DFT results

[PBEsol] tetragonal perovskite barium titanium oxide, -0.8% biaxial strain in the (110) plane (remark: without LO-TO splitting): highest phonon wavenumber at q = 0 (without LO–TO splitting) = 512 1/cm; vs measured: unstrained BaTiO3 (P4mm): highest zone-centre phonon = 515 cm⁻¹ (single crystal, Raman)
[r2SCAN] YScSi in I4/mmm (remark: without LO-TO splitting): highest phonon wavenumber at q = 0 (without LO–TO splitting) = 283 1/cm
[r2SCAN] In4AsBi3 in R3m, on the lattice of Ga4AsBi3 (remark: without LO-TO splitting): highest phonon wavenumber at q = 0 (without LO–TO splitting) = 244 1/cm
[HSE03] Cu2HfP2 in P-3m1 (remark: without LO-TO splitting): highest phonon wavenumber at q = 0 (without LO–TO splitting) = 350 1/cm